As measured, MgSe (NaCl type (B1), Fm-3m) has a formation enthalpy of -272 kJ/mol (298 K). Calculations on wurtzite MgSe (P63mc) with r2SCAN (remark: doubtful: it includes the strain energy of another functional's geometry) yield an E_f of -1.47 eV atom⁻¹.

With r2SCAN, we obtain for Pb2HfTiN4 (Pmc21) (2 + 2 superlattice) a volume of 17.0 Å3/atom.

Calculations on Ga2AgLiO4 (P3m1) (2 + 2 superlattice) with PBEsol yield a density ρ of 5.510 g/cm³, a ⟨d_NN⟩ of 1.886 angstrom, an a of 3.127 angstrom, a lattice parameter c of 22.65 angstrom, a mean Ag–neighbor distance (4 nearest neighbors) of 2.287 angstrom and a mean Li–neighbor distance (4 nearest neighbors) of 1.938 angstrom.

Calculations on In4N2SbAs (Pmm2) (2 + 2 superlattice) with optB88-vdW yield a volume of 23.8 Å3/atom.

Calculations on NiCoSSe (P-6m2) (4 + 4 superlattice) with PBE yield a volume of 14.0 Å3/atom.

With PBEsol, we obtain for Ta2CuLiO6 (R-3) (2 + 2 superlattice) a volume of 10.7 Å3/atom.

Calculations on ScVSiGe (P21) (2 + 2 superlattice) with PET-OMAD-S (machine-learned potential) yield a B_0 of 127 GPa.

With r²SCAN+D4, we obtain for a freestanding sheet of BiSbTe3 (two layers, turned 180°, Te over a deeper Te) (remark: doubtful) a VBM depth below vacuum of 4.82 eV.

With r2SCAN, we obtain for HfZrCoP (Pm) (1 + 1 superlattice) a calculated band-gap energy of 0.00 eV.

Calculations on a sheet of InSbTe3 (two layers, parallel, Te over a deeper Te) with PBE+D3(BJ) yield a bilayer E_bind per unit area of 0.433 J/m².

Experimentally, Ni (Fm-3m) has a band gap of 0 eV (a metal, no gap). With r2SCAN, we obtain for fcc Ni a calculated band-gap energy of 0.00 eV.

Calculations on BaSrMg4Bi4 (P-3m1) (2 + 2 superlattice) with PBE yield an E_f of -0.61 eV atom⁻¹.

Calculations on PtPdSe4 (P2/m) with rSCAN (remark: doubtful: it includes the strain energy of another functional's geometry) yield an E_f of -0.35 eV atom⁻¹.

With PET-MAD-S 1.6 (machine-learned potential), we obtain for Ti2ZrHfSi2Ge2 (Pm) (1 + 1 superlattice) a volume of 16.7 Å3/atom.

Calculations on a freestanding sheet of FeBr2 (two layers, parallel, Br over Fe) with LDA yield a magnetic moment per atom of 1.33 Bohr magnetons per atom.

Calculations on VMoS2TeSe (P3m1) (1 + 1 superlattice) with PBE+D3(BJ) yield a density ρ of 6.107 g/cm³, a ⟨d_NN⟩ of 2.451 angstrom, an a of 3.274 angstrom, a lattice parameter c of 12.23 angstrom, a mean Se–neighbor distance (3 nearest neighbors) of 2.496 angstrom and a mean Te–neighbor distance (3 nearest neighbors) of 2.709 angstrom.

Calculations on a freestanding sheet of PtS2 with PBE yield a calculated band-gap energy of 1.80 eV.

With PET-OMat-S+D3(BJ) (machine-learned potential), we obtain for Ba6PNBi2 (P-6m2) (2 + 2 superlattice) a volume of 37.2 Å3/atom.

Calculations on TaCuO3 (R-3c) with r2SCAN yield an E_f of -2.23 eV atom⁻¹.

With PBEsol, we obtain for Rh2Fe2N (P4/mmm) an electronic density of states near the Fermi level (within about 0.4 eV) of 0.956 states/eV per atom, a spin polarization near the Fermi level of -19.75 % and a maximum local spin moment of 2.758 μ_B.

Calculations on NbTaC (P3m1) with SevenNet-0 (machine-learned potential) yield an E_f of -0.59 eV atom⁻¹.

Calculations on a freestanding sheet of ZnSnTe2 (two layers, parallel, Te over Zn) with r²SCAN+D3(BJ) yield a calculated band-gap energy of 0.30 eV.

Calculations on Ga4SbPAs2 (Pm) (1 + 1 superlattice) with r2SCAN (remark: doubtful: it includes the strain energy of another functional's geometry) yield an E_f of -0.37 eV atom⁻¹.

With PBE, we obtain for NiCoSi2 (Pmm2) an electronic density of states near the Fermi level (within about 0.4 eV) of 0.368 states/eV per atom, a spin polarization near the Fermi level of -21.81 % and a maximum local spin moment of 0.382 μ_B.

With PBE+D3(BJ), we obtain for a freestanding sheet of Ge2P2Te (two layers, parallel, P over P) an electronic density of states near the Fermi level (within about 0.2 eV) of 0.265 states/eV per atom and a bilayer E_bind per unit area of 1.101 J/m².

With PBE+D3(BJ), we obtain for a sheet of ZrTe2 (two layers, turned 180°, Te over Te) an electronic density of states near the Fermi level (within about 0.2 eV) of 0.306 states/eV per atom and a bilayer E_bind per unit area of 0.317 J/m².

With PET-OMAD-S+D3(BJ) (machine-learned potential), we obtain for a sheet of Bi2SeTe2 (two layers, parallel, Te over Bi) a bilayer E_bind per unit area of 0.614 J/m².

As measured, Co (cubic close-packed (fcc), nanocrystalline, Fm-3m) has an ordered moment of 1.8 μB (film, 21.6 nm, for Co, 300 K, SQUID magnetometry). Calculations on Co (Fm-3m) with r2SCAN yield an electronic density of states near the Fermi level (within about 0.4 eV) of 0.736 states/eV per atom, a spin polarization near the Fermi level of -65.40 % and a maximum local spin moment of 1.944 μ_B.

Calculations on Sb3AlP4 (Pmm2) with MACE-MPA-0 (machine-learned potential) yield a B_0 of 44 GPa.

Calculations on Al2SbBi (P-4m2) with GW (G0W0@PBEsol) (remark: doubtful: the k-mesh, or the interpolation on it, may be too coarse) yield a calculated band-gap energy of 1.07 eV.

Calculations on a freestanding sheet of BiSbSe2Te with LDA yield a conduction band minimum below the vacuum level of 4.89 eV.

In experiments on SiO2 (Fd-3m), the volume is 15.04 Å³/atom (diffraction). Calculations on SiO2 (Fd-3m) with LDA yield a volume of 16.8 Å3/atom.